Calculated properties

crystal; symmetry; case; theory; remark; highest-frequency Γ mode without LO–TO splitting [cm⁻¹]; experiment
InGaPAs; R3m, rhombohedral; +1.5% uniaxial strain along [0001]; GGA-PBEsol; without LO-TO splitting; 309; -
YAuS2O8; Amm2; -; MACE-MPA-0 (machine-learned potential); without LO-TO splitting; 1120; -
B1 zirconium nitride; -; -; PET-OMAD-S (machine-learned potential); without LO-TO splitting; 502; -
titanium dioxide(B); -; at 2 GPa; GGA-PBE; without LO-TO splitting; 827; TiO2 (C2/m): highest zone-centre phonon 857 cm⁻¹ (nanostructure, Raman spectroscopy)
WRuIr₂O₈; Pmmm, orthorhombic; -; SevenNet-l3i5 (machine-learned potential); without LO-TO splitting; 732; -
AuCdGa₄; Pmn2₁, orthorhombic; -; PET-OMat-S (machine-learned potential); without LO-TO splitting; 172; -
In₂TeSe; -; two-dimensional crystal; PET-OMat-S (machine-learned potential); without LO-TO splitting; 202; -
α-tungsten disilicide; -; -; GGA-PBEsol; without LO-TO splitting; 451; WSi2 (I4/mmm): highest zone-centre phonon 450 cm⁻¹ (film, Raman scattering)
zinc-blende cadmium telluride; F4̄3m, cubic; -; PBEsol+D3; without LO-TO splitting; 150; highest zone-centre phonon 141 cm⁻¹ (Raman scattering)
HfTeO₄; Cmmm, orthorhombic; -; GGA-PBE; without LO-TO splitting; 682; -
W₃MoO₁₂; Cm, monoclinic; -; CHGNet 0.3.0 (machine-learned potential); without LO-TO splitting; 979; -
fluorite-type LaH2; Fm-3m; -; rev-vdW-DF2; without LO-TO splitting; 965; -
Sn₂PbSi; P3m1, trigonal; -; PET-MAD-S 1.6 (machine-learned potential); without LO-TO splitting; 312; -
TaP; P-6m2; -; PW91; without LO-TO splitting; 358; TaP (I41md): highest zone-centre phonon 411 cm⁻¹ (single crystal, Raman at room temperature)
MgZnO₂; R3̄m, rhombohedral; -; PBE+U+D3(BJ)-ATM; without LO-TO splitting; 538; -
cinnabar-type mercury selenide; -; +1.5% biaxial strain in the (0001) plane; PET-MAD-S 1.6+D3(BJ) (machine-learned potential); without LO-TO splitting; 227; unstrained HgSe (F-43m): highest zone-centre phonon 132 cm⁻¹ (far-infrared reflectivity)
wurtzite GaN; P63mc; +1.5% uniaxial strain along [11-20], other dimensions held; Tersoff (force field); without LO-TO splitting; 773; unstrained GaN (P63mc): highest zone-centre phonon 692 cm⁻¹ (300 K, inelastic x-ray scattering)
LiTi2Te4; Fd-3m; -; MACE-MPA-0 (machine-learned potential); without LO-TO splitting; 363; -
Cd₃ZnSe₄; Pm, monoclinic; -; CHGNet 0.3.0 (machine-learned potential); without LO-TO splitting; 165; -
NiAu2InSn; P3m1; -; PET-OMat-S (machine-learned potential); without LO-TO splitting; 152; -
SiGe₇; P4̄3m, cubic; +2% biaxial strain in the (110) plane, other dimensions held; MACE-MPA-0 (machine-learned potential); without LO-TO splitting; 321; -
PAsO₄; Pnma, orthorhombic; -2.4% biaxial strain in the (001) plane, other dimensions held; r2SCAN+rVV10; without LO-TO splitting; 1260; -
InGaSb₂; P3m1, trigonal; at 1 GPa; GGA-PBE; without LO-TO splitting; 200; -
OsAl₂; I4/mmm, tetragonal; -1.6% biaxial strain in the (001) plane; r²SCAN; without LO-TO splitting; 475; -